{"compound": "L12 Ag3In", "system": "+1% uniaxial strain along [111], other dimensions held", "method": "WC", "remark": "without LO-TO splitting", "highest Γ-point phonon frequency [cm^-1]": 163}
{"compound": "Ag3CuCl4", "space_group": "I-42m", "method": "DFT-r2SCAN", "remark": "without LO-TO splitting", "highest Γ-point phonon frequency [cm^-1]": 233}
{"compound": "Gd3As2Bi", "space_group": "P-3m1", "method": "DFT-r2SCAN", "remark": "without LO-TO splitting", "highest Γ-point phonon frequency [cm^-1]": 184}
{"compound": "Tl4SbAsBi2", "space_group": "I-4", "method": "MACE-MPA-0 (machine-learned potential)", "remark": "without LO-TO splitting", "highest Γ-point phonon frequency [cm^-1]": 145}
{"compound": "Hg7S5Te2", "space_group": "R3m", "method": "PET-MAD-S 1.6 (machine-learned potential)", "remark": "without LO-TO splitting", "highest Γ-point phonon frequency [cm^-1]": 274}
{"compound": "GeIBr2", "space_group": "C2/m", "method": "r2SCAN+D3(BJ)", "remark": "without LO-TO splitting", "highest Γ-point phonon frequency [cm^-1]": 315}
{"compound": "CuSnAsSe", "space_group": "R3m", "system": "on the lattice of CuGeAsSe", "method": "DFT-r2SCAN", "remark": "without LO-TO splitting", "highest Γ-point phonon frequency [cm^-1]": 277}
{"compound": "tantalum arsenide (TaAs)", "space_group": "I41md", "experiment": "highest zone-centre phonon 260.9 cm⁻¹ (non-centrosymmetric body-centred tetragonal, single crystal, 300 K, polarized Raman scattering)", "method": "DFT-PBEsol", "remark": "without LO-TO splitting", "highest Γ-point phonon frequency [cm^-1]": 260}
{"compound": "HfSnS2Te2", "space_group": "P3m1", "method": "r2SCAN+D3(BJ)", "remark": "without LO-TO splitting", "highest Γ-point phonon frequency [cm^-1]": 299}
{"compound": "LuMoO4Br", "space_group": "P-1", "system": "-1.6% uniaxial strain along [001]", "method": "DFT-HSE06", "remark": "without LO-TO splitting", "highest Γ-point phonon frequency [cm^-1]": 992}
{"compound": "YGaI4", "space_group": "C2/m", "method": "DFT (LDA)", "remark": "without LO-TO splitting", "highest Γ-point phonon frequency [cm^-1]": 185}
{"compound": "CsAgI2", "space_group": "P4/nmm", "system": "on the lattice of CsAgBr2", "method": "DFT-PBEsol", "remark": "without LO-TO splitting", "highest Γ-point phonon frequency [cm^-1]": 173}
{"compound": "CsRb2I3", "space_group": "P-3m1", "method": "DFT (LDA)", "remark": "without LO-TO splitting", "highest Γ-point phonon frequency [cm^-1]": 104}
{"compound": "V3Mo5", "space_group": "P4/mmm", "method": "DFT-PBEsol", "remark": "without LO-TO splitting", "highest Γ-point phonon frequency [cm^-1]": 310}
{"compound": "Mg3SnS4", "space_group": "P4/mmm", "method": "DFT-r2SCAN", "remark": "without LO-TO splitting", "highest Γ-point phonon frequency [cm^-1]": 317}
{"compound": "Cs2Hg3Hf2S8", "space_group": "P-1", "method": "DFT-HSE06", "remark": "without LO-TO splitting", "highest Γ-point phonon frequency [cm^-1]": 380}